orthorhombic MnVO3 in Pna21 was studied in r²SCAN+U, where its ρ_calc equals 5.11 g cm⁻³ and its energy above the lowest-energy combination of other phases equals 57 meV/atom.
triclinic Ag2Cr3O10 in P1 was studied in r²SCAN+U, where its ρ_calc equals 3.83 g cm⁻³ and its energy above the lowest-energy combination of other phases equals 28 meV/atom.
EuMoO3 in Pm-3m was studied in DFT-PBE, where its ρ_calc equals 7.73 g cm⁻³, its cohesive energy (E_coh) equals 5.86 eV per atom and its DOS at the Fermi level equals 0.59 per eV per atom.
triclinic BaBeGe2Te6 in P1 was studied in DFT-HSE06, where its computed smallest valence-to-conduction band separation at the same k-point equals 1.46 eV.
Within DD-r²SCANH with spin-orbit coupling, rhombohedral ZnGaSbTe in R3m is found to have a computed band gap of 1.10 eV.
cubic TiH3 in Fm-3m was studied in DFT-PBE, where its net magnetic moment μ equals 0.00 μ_B/atom.
Within DFT-PBE, trigonal EuIn2 in P-3m1 is found to have a volume of 28.4 A^3/atom. As measured, EuIn2 (P63/mmc) has a volume of 28.11 Å³/atom (diffraction).
orthorhombic SrAcCuSe3 in Cmcm was studied in DFT-HSE06, where its net magnetic moment μ equals 0.00 μ_B/atom.
Within DFT-HSE06, cubic CaPbF6 in Fm-3m is found to have a computed band gap of 6.12 eV.
polar LiOsO3 was studied in a study of an altermagnet's splitting in HSE06 (with r²SCAN's k-mesh correction), where its mean AM spin splitting at the HSE06 level equals 0.080 eV.
trigonal Sn5Sb2Te8 in P-3m1 was studied in r²SCAN+rVV10, where its volume equals 32.0 A^3/atom.
cubic Lu2ZnSe4 in Fd-3m was studied in HSE06 with spin-orbit coupling, where its minimum direct gap minus fundamental gap from HSE06 with spin-orbit coupling equals 0.00 eV and its spin–orbit lowering of the HSE06 gap Eg equals 0.17 eV.